Computed values

## Sr3Hg2 [P4/mbm]
r2SCAN results
average volume per atom: 36.4 Å3/atom

## HfZr4C5 [I4/mmm]
r2SCAN results
average volume per atom: 13.0 Å3/atom

## TaIBr4 [Pmmn]
r2SCAN results
average volume per atom: 41.9 Å3/atom

## Sr4Cu3Si [Pmm2]
r2SCAN+rVV10 results
average volume per atom: 27.7 Å3/atom

## RuGa2 [Fddd]
r2SCAN+rVV10 results
average volume per atom: 13.9 Å3/atom

## ditungsten nitride [P63/mmc]
r2SCAN+rVV10 results
average volume per atom: 12.0 Å3/atom

## BaRhCd [Pnma]
r2SCAN results
average volume per atom: 25.2 Å3/atom

## Ta2Mo2C3 [C2/m]
r2SCAN results
average volume per atom: 11.9 Å3/atom

## Sc5MgIn3 [P63/mcm]
PBEsol results
average volume per atom: 22.1 Å3/atom

## TiAsTe [Immm]
r2SCAN results
average volume per atom: 20.3 Å3/atom
observed: volume 20.00 Å³/atom (153 K, diffraction)

## Zr5C3N2 [R-3m]
r2SCAN results
average volume per atom: 12.7 Å3/atom

## Ti11O18 [P1]
r2SCAN results
average volume per atom: 10.5 Å3/atom